compound, symmetry, functional, remark, volume per atom [Å3/atom], expt.
La2PtCuGe4, No. 38, PBEsol, -, 20, -
LiTaCoAl, No. 216, PBEsol, -, 13, -
PtAu3, No. 123, EAM (force field), -, 18, -
Ta5TiIn2, I4/mmm, HSE06, -, 19, -
Fe3Pt6Mn2Ni, No. 12, r2SCAN, not the ground state, 14, -
BeSiSb2, I-42d, PBEsol, -, 24, -
Ba3Sr2Pd, No. 71, r2SCAN, -, 53, -
BaSr2Lu4O9, R3, HSE06, -, 16, -
HgZn2S3, P21, HSE06, -, 22, -
ThAsS, No. 129, r2SCAN, -, 23, -
sulfur (S), No. 154, vdW-DF3-opt1, -, 23, S (Fddd): volume 25.52 Å³/atom (diffraction)
FePdNi3, No. 2, PET-OMat-S (machine-learned potential), -, 12, -
ReCr2O6, No. 136, PBEsol, -, 10, volume 10.22 Å³/atom (diffraction)
Mo4Rh5Zn, P4/mmm, r2SCAN, -, 14, -
Pb4SnS3Se2, No. 44, PBEsol, -, 26, -
SrMg2Rh2, No. 127, PET-MAD-S 1.6 (machine-learned potential), -, 19, -